Calculations on manganese mononitride (MnN) (P4/mmm) with r2SCAN+U yield a bulk modulus of 95 GPa. As measured, MnN (I4/mmm) has a bulk modulus of 173 GPa (powder, X-ray diffraction in a diamond anvil cell).
With r2SCAN, we obtain for Ca4MgNi (F-43m) a magnetization M of 0.00 μB per atom.
With r2SCAN+rVV10, we obtain for Hg3Zn3Se4S2 (C2) a formation enthalpy of -0.55 eV atom⁻¹.
With r2SCAN, we obtain for V2W (P-3m1) a magnetization M of 0.12 μB per atom.
With r2SCAN+rVV10, we obtain for sodium silicide (NaSi) (C2/c) a density ρ of 1.83 g/cm³, a signed distance to the hull of all other phases (positive above) of -62 meV atom⁻¹ and a cohesive energy of the solid of 3.04 eV atom⁻¹.
Calculations on the (10-11) surface of hR24-WB3 (R-3m) with PBEsol yield a surface energy σ of 3.06 J m-2.
With r2SCAN, we obtain for Li4Sr3Si2N6 (Cm) a bulk modulus of 75 GPa.
With r2SCAN, we obtain for BN (P63/mmc) a magnetization M of 0.00 μB per atom.
With r2SCAN+D4, we obtain for FrLi2Al6Sb3Te6 (P-4m2) a G of 19 GPa and an elastic modulus (E) of 48 GPa.
With r2SCAN+rVV10, we obtain for Ac4TeSeS4 (P-3m1) a G of 23 GPa and an elastic modulus (E) of 61 GPa.
With HSE06, we obtain for LiScNiGe (F-43m) a calculated Eg (direct) of 1.32 eV and a calculated electronic band gap Eg with SOC included of 0.87 eV.
Calculations on CsSc18C9 (P-31m) with r2SCAN (remark: the magnetic order is undecided) yield a magnetization M of 0.00 μB per atom.
Calculations on the MnWSb7(BF4)7F36 (001) surface (Cmm2) with r2SCAN+rVV10 yield a surface energy σ of 0.11 J m-2.
With r2SCAN+rVV10, we obtain for Ca15GeSi16N32 (P1) a formation enthalpy of -1.44 eV atom⁻¹.
With r2SCAN, we obtain for Ba2Y3Si2O9(BO3) (P21/m) a density ρ of 4.91 g/cm³, a signed distance to the hull of all other phases (positive above) of 64 meV atom⁻¹ and a cohesive energy of the solid of 6.67 eV atom⁻¹.
Calculations on the (101) surface of V9Mn8Fe2 (I4/mmm) with r2SCAN yield a surface energy σ of 2.37 J m-2.
Calculations on BiInO3 (R3c) with PBEsol yield a magnetization M of 0.00 μB per atom.
With r2SCAN+rVV10, we obtain for Rb3Al11O18 (P21/m) a ⟨γ⟩_Wulff of 0.70 J m-2, a largest {hkl} Wulff area fraction of 65 %, a flatness of the equilibrium crystal habit of 3.73, an elongation of the Wulff shape of 1.01, a sphericity (Wulff construction) of 0.67 and an energy of formation for a particle 5 nanometres in size of -3.029 eV atom⁻¹.
Calculations on the spinel dilithium molybdate (110) surface with r2SCAN+U+rVV10 yield a surface energy σ of 0.73 J m-2.
With the study of a defect (r2SCAN, against HSE06's band edges, with one trapped carrier's self-interaction removed), we obtain for Li at an interstitial site (Li_{i}) in rutile-type silicon dioxide a defect formation energy E_f (EF at midgap, most favorable chemical potentials) of 3.44 eV and an energy to form the interstitial from its elemental reservoir at a mid-gap Fermi level of 1.28 eV.
With PBEsol, we obtain for AgAl2O4 (P21/m) a density ρ of 4.97 g/cm³ and a signed distance to the hull of all other phases (positive above) of 89 meV atom⁻¹.
With HSE06, we obtain for Zn3Ti2O7 (Cmc21) a calculated bandgap energy of 4.26 eV.
Calculations on lithium aluminum oxide (LiAlO2) (C2/c) with HSE06 yield a calculated Eg (direct) of 8.27 eV, a density ρ of 3.52 g/cm³ and a signed distance to the hull of all other phases (positive above) of 18 meV atom⁻¹. Measurements on LiAlO2 (γ, P41212) find a density of 2.55 g/cm³.
With HSE06, we obtain for Bi23MoSbAs7Se24 (Cm) a calculated bandgap energy of 0.47 eV.